Calculated properties

| Crystal | Symmetry | System | Method | 4ph share of the total scattering rate of heat-carrying phonons at 300 K (phonon BTE with an ML potential) [%] | κ-weighted median phonon MFP (MLIP, BTE, 300 K) [nm] | MLIP lattice thermal conductivity in the a direction at 300 K from the phonon BTE [W/(m·K)] | b-axis lattice thermal conductivity at 300 K (machine-learned interatomic potential, phonon BTE) [W/(m·K)] | MLIP-based BTE lattice thermal conductivity along c at 300 K [W/(m·K)] | observed |
|---|---|---|---|---|---|---|---|---|---|
| Mg3Cd5S8 | R3m | temperature: 300 | Boltzmann equation in PET-MAD, on a structure that the potential relaxed and DFT didn't | 21.1 | 34.4 | 8.93 | 8.93 | 4.00 | - |
| Rh3SbS6 | P-31c | temperature: 300 | Boltzmann equation in PET-MAD, on a structure that the potential relaxed and DFT didn't | 7.9 | 13.4 | 6.55 | 6.55 | 1.62 | - |
| Ta9Ir8AuZnGe8 | P31m | temperature: 300 | Boltzmann equation in PET-MAD, on a structure that the potential relaxed and DFT didn't | 2.6 | 97.7 | 14.01 | 14.01 | 14.41 | - |
| BaCu6O4 | P2_1/c | temperature: 300 | Boltzmann equation in PET-MAD, on a structure that the potential relaxed and DFT didn't | 16.4 | 8.1 | 0.89 | 0.78 | 0.83 | - |
| Mg7ZnO8 | Fm-3m | temperature: 300 | Boltzmann equation in PET-MAD, on a structure that the potential relaxed and DFT didn't | 6.3 | 28.4 | 19.89 | 19.89 | 19.89 | - |
| Be3Ga2Ge3N8 | P-4 | temperature: 300 | Boltzmann equation in PET-MAD, on a structure that the potential relaxed and DFT didn't | 1.3 | 196.9 | 58.21 | 58.21 | 59.45 | - |
| Ta9Co8CuZnGe8 | P31m | temperature: 300 | Boltzmann equation in PET-MAD, on a structure that the potential relaxed and DFT didn't | 2.3 | 129.8 | 14.66 | 14.66 | 14.31 | - |
| Mg2ScNbO6 | R3 | temperature: 300 | Boltzmann equation in PET-MAD, on a structure that the potential relaxed and DFT didn't | 4.0 | 34.1 | 7.16 | 7.16 | 6.68 | - |
| NaBiTe2 | Fd-3m | temperature: 300 | Boltzmann equation in PET-MAD, on a structure that the potential relaxed and DFT didn't | 12.3 | 12.5 | 0.89 | 0.89 | 0.89 | NaBiTe2 (alloy, Fm-3m): thermal conductivity 0.64 W/(m K) (300 K) |